First-principles data

With r²SCAN, we obtain for PbSbTe2 (P4/mmm) a heat of formation of -0.2 eV per atom.
With r²SCAN, we obtain for NiLiSb (R$\bar{3}$m, No. 166) a heat of formation of -0.4 eV per atom.
Calculations on MgZnSn2O6 (R3) with r²SCAN yield a heat of formation of -2.0 eV per atom.
With r²SCAN, we obtain for LuNiCd5 (C2/m) a heat of formation of -0.2 eV per atom.
With r²SCAN, we obtain for Au$_5$Y (F$\bar{4}$3m, No. 216) (nonmagnetic calculation) a heat of formation of -0.5 eV per atom.
With r²SCAN, we obtain for potassium tetrafluoropalladate(II) (C2/m, No. 12) a heat of formation of -2.4 eV per atom.
Calculations on InAu$_2$La$_2$ (P4/mbm, No. 127) with r²SCAN yield a heat of formation of -0.9 eV per atom.
With r²SCAN, we obtain for As$_2$P$_2$S$_4$ (P2$_1$/c, No. 14) a heat of formation of -0.1 eV per atom.
With r²SCAN+rVV10, we obtain for Cd$_2$CsAsI$_2$ (P$\bar{4}$m2, No. 115) a heat of formation of -0.8 eV per atom.
Calculations on NbCs$_3$Se$_2$S$_2$ (Fmm2, No. 42) with r²SCAN+rVV10 yield a heat of formation of -1.4 eV per atom.
With r²SCAN, we obtain for AgGe$_2$SbTe$_4$ (R3m, No. 160) a heat of formation of 0.0 eV per atom.
Calculations on PbSr$_2$Na$_2$O$_5$ (P$\bar{1}$, No. 2) with r²SCAN yield a heat of formation of -2.1 eV per atom.
Calculations on InPb (P4/mmm) with r²SCAN yield a heat of formation of 0.0 eV per atom. In experiments on InPb (alloy, Fm-3m), the formation enthalpy is 0.01344 eV/atom (315 K, liquid tin solution calorimetry).
With r²SCAN, we obtain for SnLaH (Cmcm, No. 63) a heat of formation of -0.8 eV per atom.
Calculations on RhMg$_2$ (P4/mmm, No. 123) with r²SCAN yield a heat of formation of -0.3 eV per atom.
With r²SCAN+rVV10, we obtain for Hf2HgB2Te (P-3m1) a heat of formation of -0.7 eV per atom.